RbEuIrH6 in F-43m by r²SCAN -> pressure derivative of the band gap -72.6 meV/GPa, theoretical ∂Eg/∂(ln V) 2.65 eV, theoretical rate of change of the minimum vertical gap with the natural logarithm of volume 2.63 eV, logarithmic derivative of the magnetic moment with respect to volume 0.01, bulk modulus under hydrostatic loading 36.5 GPa
VCrB in #62 by r²SCAN -> reflectance at a wavelength of 450 nm 54 %, reflectance at a wavelength of 550 nm 54 %, reflectance at a wavelength of 633 nm 57 %, reflectance at a wavelength of 650 nm 58 %
Hf₃Co₂Au₃ in #189 by r²SCAN -> K0 161 GPa
CrN in #187 by r²SCAN -> average on-site plus induced spin moment μs per Cr 1.73 μB
CrPdPt₄ in #47 by r²SCAN -> E_f -0.20 eV atom⁻¹
Rb2U3Se8 in C2/m by r2SCAN+rVV10 -> occupied Se 4p band center relative to the valence band maximum -2.22 eV
LaPdAuSn in #187 by r²SCAN -> average La Bader charge 1.62 e, average Pd Bader charge -0.75 e, average Au Bader charge -0.93 e, average Sn Bader charge 0.07 e
NdScNpO₆ in #163 by r²SCAN -> nearest-neighbour Np–O distance 2.06 Å, nearest-neighbour Sc–O distance 2.11 Å, nearest-neighbour Nd–O distance 2.42 Å
SnGe₃Te₄ in #160 by HSE -> theoretical minimum vertical gap between the valence and conduction bands 0.22 eV, theoretical E_gap with SO coupling 0.18 eV, theoretical minimum direct band gap with spin-orbit coupling 0.18 eV
ZnSb₂O(PO₄)₂ in #19 by r²SCAN -> effective mass of electrons along the crystallographic a axis 3.6 m_e, electron effective mass me* along the b direction 7.1 m_e, electron effective mass along c 16 m_e
Gd3Mg2Au3In in Amm2 by r²SCAN -> unsigned on-site spin magnetic moment (Gd, w/ SOC) 7.15 μB
NiRh₂S₂ in #72 by r²SCAN -> interband part of Im ε(ω) at a photon energy of 3 eV 16, interband part of Im ε(ω) at a photon energy of 5 eV 4.9
Zr₅Zn in #123 by r²SCAN -> elastic stiffness constant C11 137 GPa, elastic stiffness constant C12 51.7 GPa, elastic stiffness constant C13 86.8 GPa, elastic stiffness constant C33 113 GPa, elastic stiffness constant C44 61.8 GPa, elastic stiffness constant C66 27.1 GPa
Sr2Zn2Si3 in Cmcm by r²SCAN -> average Bader volume per Sr atom 18.6 Å³, average Bader volume per Zn atom 17.2 Å³, average Bader volume per Si atom 25.4 Å³
Y₄CoBi in #15 by r²SCAN -> Curie point 290 K, T_MFA 432 K, paramagnetic Curie temperature θp 432 K, total magnon bandwidth W_mag 255 meV
PdGeTe₄ in #36 by r2SCAN+rVV10 -> nearest-neighbour Pd–Ge distance 2.43 Å, nearest-neighbour Ge–Te distance 2.69 Å, nearest-neighbour Pd–Te distance 2.74 Å, minimum Te–Te interatomic distance 2.76 Å
Zn₆Ga₅Al in #12 by r²SCAN -> D(EF) 0.26 per eV per atom
Ba₃Zn₂Sn₃ in #63 by r²SCAN -> mean imaginary dielectric constant ε₂ due to interband transitions at wavelengths of 800 to 2500 nm 16
Hf₂CrCo₃ in #166 by r²SCAN -> Curie point 582 K, T_MFA 800 K, paramagnetic Curie temperature θp 786 K, total magnon bandwidth W_mag 513 meV
HfZrSn₄ in #38 by r²SCAN -> Zr quadrupolar coupling magnitude 1.64 MHz, frequency of the uppermost Zr NQR line 0.442 MHz
CeCoSi in P4/nmm by r²SCAN -> magnetic polarization J 0.078 T, degree of spin polarisation at the Fermi energy 37 %
MnPS₃ in #148 by HSE -> theoretical Eg 3.07 eV [experimental value: MnPS3 (C2/m): band gap 3.0 eV]
LaInSb2 in P4/mmm by r2SCAN+rVV10 -> resistivity × MFP, worst axis 16.5 ×10⁻¹⁶ Ω m²
Mg₂GaCrN₄ in #31 by r²SCAN -> average Bader volume per Mg atom 5.2 Å³, average Bader volume per Ga atom 9.7 Å³, average Bader volume per Cr atom 8.0 Å³, average Bader volume per N atom 16.4 Å³
YZr₁₁ in #191 by r²SCAN -> interband part of Im ε(ω) at a photon energy of 0.5 eV 119, interband part of Im ε(ω) at a photon energy of 0.75 eV 64, interband part of Im ε(ω) at a photon energy of 1 eV 45, interband part of Im ε(ω) at a photon energy of 1.25 eV 32, interband part of Im ε(ω) at a photon energy of 1.5 eV 28, interband part of Im ε(ω) at a photon energy of 2 eV 24
La2MgIr3Al4 in P-4m2 by r²SCAN -> interband part of Im ε(ω) at a photon energy of 0.5 eV 81, interband part of Im ε(ω) at a photon energy of 0.75 eV 55, interband part of Im ε(ω) at a photon energy of 1 eV 30, interband part of Im ε(ω) at a photon energy of 1.25 eV 28, interband part of Im ε(ω) at a photon energy of 1.5 eV 20, interband part of Im ε(ω) at a photon energy of 2 eV 17
Rb3MnH6 in Fm-3m by r²SCAN -> magnetic moment 0.20 μB per atom
BaSrMn₂O₆ in #194 by HSE -> theoretical Eg 3.44 eV
PbTm2Se4 in Pnma by r2SCAN+rVV10 -> average Bader volume per Pb atom 25.0 Å³, average Bader volume per Tm atom 15.1 Å³, average Bader volume per Se atom 32.6 Å³
Nb₂GaSb₃ in #115 by r²SCAN -> K0 122 GPa
V₄FeGe₃ in #140 by r²SCAN -> resistivity × MFP, worst axis 73.4 ×10⁻¹⁶ Ω m², current spin polarisation P -33 %
Rb₂RuBrCl₅ in #107 by r2SCAN+rVV10 -> cell volume per atom 27.1 Å³/atom